Calculated properties

monoclinic KFeTi$_{3}$O$_{8}$ [Cm, No. 8] by PBE+U => energy of formation -3.01 eV per atom
monoclinic AuAlMn$_{3}$O$_{8}$ [Cm, No. 8] by PBEsol => density 6.404 g/cm³, mean distance to the nearest neighbour 1.873 Å, lattice constant a 9.543 Å, lattice constant b 5.790 Å, lattice constant c 4.938 Å, β of the conventional cell 100.8 °
orthorhombic HfTi$_{2}$VO$_{8}$ [Cmm2, No. 35] by PBEsol => largest spin moment on one atom 0.906 μB
Ba3ZrTi2O9 [P4mm], +2.4% uniaxial strain along [100] by PBEsol (remark: doubtful) => hole mass (harmonic mean over directions) 1.282 m_e
monoclinic ScGaO$_{3}$ [Cm, No. 8], same cell size and shape as ScAlO$_{3}$ by r2SCAN => calculated band gap 3.69 eV
CuAu-ordered GaAlAs$_{2}$ by GFN1-xTB (tight binding) => volume 22.8 Å³ per atom
aluminum telluride (Al$_{2}$Te$_{3}$), free-standing 2D crystal by optB88-vdW => work function 5.54 eV
SrZrO3 [I4/mcm], on the lattice of BaZrO3 by LDA => mean electron mass 0.65 electron masses
trigonal InGaSSe [P3m1, No. 156] by PBE+D3(BJ) => volume 25.2 Å³ per atom
tetragonal Mo$_{5}$Ge$_{3}$ [I4/mcm, No. 140], biaxially strained by -1.6% in the (001) plane by PET-MAD-S 1.6 (machine-learned potential) => energy relative to the unstrained cell 10.24 meV/atom, mean in-plane stress, positive in tension -6.973 GPa
tetragonal CsPbBrCl$_{2}$ [P4/mmm, No. 123], +2.25% [001] uniaxial strain, lateral dimensions fixed by PBE => energy relative to the unstrained cell 2.341 meV/atom, uniaxial stress, positive in tension 0.880 GPa, hole mass (harmonic mean over directions) 0.206 m_e
cubic strontium (Sr) [Im$\bar{3}$m, No. 229] by r2SCAN => bulk modulus 10 GPa [expt.: Sr (Fm-3m): bulk modulus = 11.6 GPa (298 K, isothermal)]
cubic zirconium silicate (ZrSiO$_{4}$) [F$\bar{4}$3m, No. 216] by PBE => shear modulus (Hill average) 20.06 GPa, Young's modulus (Hill average) 56.53 GPa, elastic constant C11 120.8 GPa, elastic constant C12 94.34 GPa, elastic constant C44 26.51 GPa [expt.: ZrSiO4 (zircon, I41/amd): shear modulus = 109 GPa (single crystal, 298 K, isotropic average, nonmetamict), Young's modulus = 165 GPa (ceramic, 298 K)]
tetragonal BaSrRu$_{2}$O$_{6}$ [P4/mmm, No. 123], biaxially strained by -1% in the (100) plane by PBEsol => volume 12.2 Å³ per atom
trigonal NbWSe$_{3}$Te [P3m1, No. 156], (0001) plane strained biaxially by +3%, remaining dimensions unchanged by LDA => density of states within about 0.2 eV of the Fermi level 0.556 states/eV per atom
CdSn2ZnO4 [I4mm] by PBE+D3(BJ) (remark: doubtful) => hole mass (harmonic mean over directions) 0.986 m_e
trigonal GeSi$_{7}$C$_{8}$ [P3m1, No. 156] by GFN1-xTB (tight binding) => lowest optical phonon at the zone centre (negative if imaginary) 83.21 cm⁻¹
double perovskite ScPb$_{2}$SbO$_{6}$, biaxially strained by +1.5% in the (001) plane by SevenNet-l3i5 (machine-learned potential) => volume 14.0 Å³ per atom
monoclinic HfNbV$_{2}$O$_{8}$ [P2, No. 3], ferromagnetic (001) planes stacked antiferromagnetically by optB86b-vdW (remark: doubtful) => density of states within about 0.4 eV of the Fermi level 0.560 states/eV per atom, spin polarisation near the Fermi level 0.73 %
orthorhombic La$_{2}$Ni$_{2}$GaAs [Imm2, No. 44] by SevenNet-0 (machine-learned potential) => energy of formation -0.81 eV per atom
MnCrP8 [C2] by PBE => net moment 0.13 μB per atom
rhombohedral cadmium metastannate (CdSnO$_{3}$) [R32, No. 155], biaxially strained by -3% in the (0001) plane by r2SCAN => calculated smallest direct gap 1.332 eV [expt.: unstrained CdSnO3 (Pnma): optical gap = 3.0 eV (at an unstated temperature)]
TaMo [Cmmm], +1.6% biaxial strain in the (001) plane, other dimensions held by EAM (force field) => energy relative to the unstrained cell 13.36 meV/atom, mean in-plane stress, positive in tension 7.703 GPa
Co2SiO4 [Fd-3m], -1.5% biaxial strain in the (001) plane by SevenNet-l3i5 (machine-learned potential) => energy relative to the unstrained cell 0.105 meV/atom, mean in-plane stress, positive in tension -1.104 GPa
tetragonal NiAl$_{2}$ [I4/mmm, No. 139], biaxially strained by +1% in the (001) plane by LDA => density of states within about 0.2 eV of the Fermi level 0.251 states/eV per atom, mean Fermi velocity 8.390 10⁵ m/s
Nb$_{2}$CS MAX phase by r2SCAN (remark: doubtful) => density of states within about 0.2 eV of the Fermi level 0.420 states/eV per atom
rhombohedral Ba$_{2}$PCl [R$\bar{3}$m, No. 166], biaxially strained by +1.5% in the (10$\bar{1}$0) plane by PBEsol => strain normal to the (10-10) plane -1.089 %
orthorhombic Fe$_{5}$Sn$_{2}$As [Pbam, No. 55] by PBE => volume 14.4 Å³ per atom
Sc2InN3 [I4/mmm] by r2SCAN (remark: doubtful: it includes the strain energy of another functional's geometry) => energy of formation -1.43 eV per atom
hexagonal CuFe [P$\bar{6}$m2, No. 187], biaxially strained by -3% in the (10$\bar{1}$0) plane by r2SCAN => density of states within about 0.2 eV of the Fermi level 0.564 states/eV per atom, mean Fermi velocity 4.565 10⁵ m/s, spin polarisation near the Fermi level -48.86 %, largest spin moment on one atom 2.786 μB, energy relative to the unstrained cell 16.99 meV/atom, mean in-plane stress, positive in tension -7.076 GPa [expt.: unstrained Fe0.5Cu0.5 (alloy, Fm-3m): ordered moment = 2.35 μB (for Fe, low-temperature saturation magnetization)]
cubic cesium lead bromide [Pm$\bar{3}$m, No. 221] by GLLB-SC => hole mass (harmonic mean over directions) 0.198 m_e [expt.: CsPbBr3 (Pnma): hole mass = 0.24 m_e (single crystal, angle-resolved photoelectron spectroscopy)]
Al2NP [R3m] by PBE+D3(BJ) => energy of formation -0.69 eV per atom